Computed values

DFT-PBE run on CuO (P42/mmc), (101) surface, 10.1 Å film finished: density of states within about 0.2 eV of the Fermi energy = 0.572 states/eV per atom
DFT-PBEsol run on FeB-type ZrSi finished: density of states within about 0.2 eV of the Fermi energy = 0.260 states/eV per atom
DFT-PBE run on Tl2WCl6 (Fm-3m), (110) surface, 14.2 Å film finished: density of states within about 0.2 eV of the Fermi energy = 1.261 states/eV per atom
DFT-PBE run on Fe2Mn (No. 164) finished: density of states within about 0.2 eV of the Fermi energy = 1.204 states/eV per atom, mean Fermi velocity ⟨vF⟩ = 2.824 10⁵ m/s, spin polarization near the Fermi level = 52.25 %, largest local spin magnetic moment μ_spin = 2.038 Bohr magnetons
PBE+U run on BiHo (No. 225) finished: density of states within about 0.2 eV of the Fermi energy = 1.525 states/eV per atom, mean Fermi velocity ⟨vF⟩ = 1.440 10⁵ m/s, spin polarization near the Fermi level = -78.15 %, largest local spin magnetic moment μ_spin = 3.725 Bohr magnetons [observed: ordered moment 10.3 μB (for Ho, give or take 0.6, at a low temperature, by neutron diffraction, on a single crystal)]
DFT-PBE run on α-Fe, (110) slab, 7.9 Å film finished: density of states within about 0.2 eV of the Fermi energy = 1.223 states/eV per atom, spin polarization near the Fermi level = 23.47 %, largest local spin magnetic moment μ_spin = 2.426 Bohr magnetons
DFT-PBE run on MoNb (No. 10), (100) slab, 3.7 Å film finished: density of states within about 0.2 eV of the Fermi energy = 1.141 states/eV per atom
DFT-PBE run on Pb2W (No. 180), (0001) slab, 5.1 Å film finished: density of states within about 0.2 eV of the Fermi energy = 1.075 states/eV per atom
DFT-PBEsol run on Al2NiPt (No. 47) finished: density of states within about 0.2 eV of the Fermi energy = 0.376 states/eV per atom, mean Fermi velocity ⟨vF⟩ = 7.490 10⁵ m/s
AM05 run on Al2Co (No. 164), (11-20) slab, 6.9 Å film finished: density of states within about 0.2 eV of the Fermi energy = 0.857 states/eV per atom, spin polarization near the Fermi level = -37.21 %, largest local spin magnetic moment μ_spin = 1.077 Bohr magnetons
DFT-PBE run on CoTiSi (No. 62), (010) slab, 7.3 Å film finished: density of states within about 0.2 eV of the Fermi energy = 0.942 states/eV per atom
DFT-PBE run on WMoTe4 (Pmn21), sheet, 1 layer finished: density of states within about 0.2 eV of the Fermi energy = 0.196 states/eV per atom